Calculated properties

Ba3Ti2SnO9 (Cm)
functional: revPBE
remark: doubtful: it includes the strain energy of another functional's geometry
energy of formation: -2.58 eV/atom

titanium orthosilicate (C2, monoclinic)
functional: DFT (r2SCAN)
remark: doubtful
hole mass (harmonic mean over directions): 1.691 m_e

AgCuCo (P3m1)
functional: DFT-PBEsol
remark: not the ground state
energy of formation: 0.29 eV/atom

indium aluminum oxide (InAlO3) (I4/mcm, tetragonal)
functional: DFT-PBE
remark: without LO-TO splitting
top optical phonon: 858 cm-1

Sn2Ge5Si (P3m1)
functional: PET-OMat-S (machine-learned potential)
volume: 26.5 Å³/atom

barium iron germanide (BaFe9Ge2) (I4_1/amd, tetragonal)
functional: DFT-PBE
largest spin moment on one atom: 2.370 μB

α-alane (aluminium hydride), under 3 GPa pressure
functional: HSE06@PBE
calculated smallest direct gap: 3.946 eV
measured: AlH3 (R-3c) at ambient pressure: optical gap 3.72 eV (powder, UV-vis diffuse reflectance absorption edge)

cubic spinel copper(II) chromite
functional: HSEsol
net moment: 0.71 μB/atom
measured: CuCr2O4 (spinel): saturation moment per atom 0.103 μB